* orthorhombic MoMnN$_2$ [Pbcm, orthorhombic]: r²SCAN bulk modulus 252 GPa
* tetragonal Pd$_4$ThCsSi$_2$P$_2$ [P4/mmm, tetragonal], (001) surface, another cut: r²SCAN surface energy σ 0.5 J/m²
* Ni16Pt15AuGe7Si24B [P1], (001) surface: r²SCAN H$_2$O adsorption energy (r2SCAN) -0.59 eV, NH$_3$ adsorption energy (r2SCAN) -1.35 eV, ΔE$_{ad}$(H$_2$O) − ΔE$_{ad}$(NH$_3$) from DFT with r²SCAN 0.75 eV
* tetragonal V$_2$MgO$_4$ [I4$_1$/a, tetragonal]: r²SCAN+U calculated E$_g$ (direct) 1.57 eV
* CaMg3Cd4Ge8N16 [P1]: HSE06+D3 formation energy -0.4 eV/atom
* hexagonal BeMgSi$_2$C$_3$ [P6$_3$/mmc, hexagonal]: r²SCAN density 3.09 g/cm^3, signed distance to the hull of all other phases (positive above) 93 meV atom⁻¹, crystal binding energy relative to isolated atoms 5.52 eV/atom
* tetragonal ReK$_2$O$_4$ [I4/mmm, tetragonal]: r²SCAN, harmonic lowest zone-centre optical mode frequency calculated with r2SCAN (negative if imaginary) -121 cm-1, highest Γ-point phonon frequency without LO-TO splitting (r2SCAN) 774 cm-1, lowest r2SCAN phonon frequency at zone-boundary points q = G/2 (negative if imaginary) -111 cm-1, r2SCAN imaginary soft-mode frequency (most negative value, 0 if none) -121 cm-1, highest phonon frequency calculated with r2SCAN 802 cm-1
* W3TeSe5 [Cmc21], (310) surface: r²SCAN+rVV10 surface energy σ 1.2 J/m²
* K2CdZnP2 [Pmmn]: HSE06 calculated E$_g$ (direct) 1.28 eV, calculated band-gap energy (incl. SOC) 1.27 eV
* trigonal Zr$_9$CsSe$_{12}$ [P31m, trigonal], no spin: r²SCAN density 5.31 g/cm^3, crystal binding energy relative to isolated atoms 5.18 eV/atom, Fermi-level density of states 0.508 per eV per atom
* monoclinic WTaO$_5$ [C2/c, monoclinic]: r²SCAN+U modulus of rigidity 106 GPa, E 275 GPa
* triclinic Bi$_3$Sb$_3$F$_{22}$ [P1, triclinic]: HSE06 calculated energy band gap 5.4 eV
* monoclinic Sc$_3$Li$_2$RbO$_6$ [P2/m, monoclinic]: r²SCAN+rVV10 net magnetization 0.0 μB/atom
* In8CAs7S31F [P1]: HSE06 calculated energy band gap 3.0 eV
* trigonal Zr$_2$KBO$_2$ [P$\bar{3}$m1, trigonal]: r²SCAN modulus of rigidity 70 GPa, E 177 GPa
* orthorhombic Hf$_3$Si$_4$SbTe [Cmcm, orthorhombic]: r²SCAN mean surface energy of the equilibrium morphology 0.65 J/m², Wulff area fraction of the main facet family 64 %, flatness of the Wulff construction 3.84, elongation ratio of the Wulff shape 1.05, sphericity of the Wulff shape 0.69, formation energy at a particle size of 5 nm -0.459 eV/atom
* orthorhombic Ga$_8$Pt$_3$Tm$_3$ [Immm, orthorhombic], (123) surface: r²SCAN surface energy σ 1.3 J/m²
* orthorhombic CuBr (copper(I) bromide) [Pnma, orthorhombic]: HSE06+D3 volume 21 Å³/atom; vs lab value: CuBr (F-43m): volume = 23.03 Å³/atom (diffraction)
* orthorhombic Sn$_2$GaCo$_3$Ta$_3$ [Imm2, orthorhombic], (010) surface, slab: large: RPBE ΔE_H (RPBE) -0.80 eV, ΔE_N (RPBE) -1.35 eV, RPBE adsorption energy of H relative to that of N 0.55 eV
* monoclinic ScBiLaKO$_6$ [Pc, monoclinic]: r²SCAN net magnetization 0.0 μB/atom
* RaCu2TiS4 [P2221]: HSE06 calculated energy band gap 2.3 eV
* tetragonal Os$_2$WNb$_5$ [P$\bar{4}$m2, tetragonal]: r²SCAN density 12.73 g/cm^3, signed distance to the hull of all other phases (positive above) 0 meV atom⁻¹, crystal binding energy relative to isolated atoms 7.31 eV/atom, Fermi-level density of states 0.44 per eV per atom
* hexagonal Mo$_3$HgTe$_3$ [P6$_3$/m, hexagonal]: r²SCAN formation energy -0.2 eV/atom
* AlB2-type HfB2 [P6/mmm]: r²SCAN formation energy -1.1 eV/atom; vs lab value: formation enthalpy = -329 kJ/mol (298 K)